Computed values

Within PBEsol+D3, Si2N2O (Cmc21) (+1% uniaxial strain along [001]) is found to have a computed lowest direct bandgap of 4.963 eV.

delta′-niobium nitride (No. 194) (15 GPa) was studied in vdW-DF-cx, where its V/N equals 10 Å^3/atom. In the lab, NbN (P63/mmc) at ambient pressure shows a volume of 10.55 Å³/atom (diffraction).

Within PET-OMat-S (machine-learned potential), trigonal Zn₂Cd₃MgS₆ (No. 156) (uniaxial strain ε = +1.5% along [11̄00]) is found to have a V/N of 24 Å^3/atom.

Within CHGNet 0.3.0 (machine-learned potential), trigonal ordered Cd₀.₅Mg₀.₅S (No. 156) is found to have a V/N of 25 Å^3/atom.

monoclinic ordered NbAs₀.₂₅P₀.₇₅ (No. 5) was studied in DFT-PBEsol (remark: doubtful: it includes the strain energy of another functional's geometry), where its formation energy from the elements equals -1.0 eV/atom.

W4AlS8 (F-43m) was studied in DFT-PBEsol, where its computed band gap equals 0.0 eV.

Within DFT-PBE, orthorhombic ordered TiSi₀.₇₅Ge₀.₂₅ (No. 65) is found to have a V/N of 15 Å^3/atom.

Within DFT-HSE06, a nanosheet of VTe₂ (vanadium ditelluride) is found to have a CBM depth below vacuum of 4.7 eV.

orthorhombic ordered Ge₀.₅Si₀.₅C (No. 25) was studied in rev-vdW-DF2, where its density ρ equals 3.517 g/cm3 and its ⟨dNN⟩ equals 1.806 Å.

Sr2NbTiO6 (P4/mmm) (-1.5% biaxial strain in the (001) plane) was studied in DFT-PBEsol, where its V/N equals 12 Å^3/atom.

Within GFN1-xTB (tight binding), monoclinic W₇Ta (No. 12) ((001) in-plane biaxial strain of -2.25%) is found to have a strain energy of 38.07 meV atom⁻¹ and a mean in-plane stress (negative in compression) of -17.31 GPa.

orthorhombic ordered W₀.₅Mo₀.₅Se₃ (No. 51) was studied in DFT-PBEsol (remark: doubtful: it relaxed to a cell whose proportions differ from the given one's by over 8%), where its formation energy from the elements equals 0.3 eV/atom.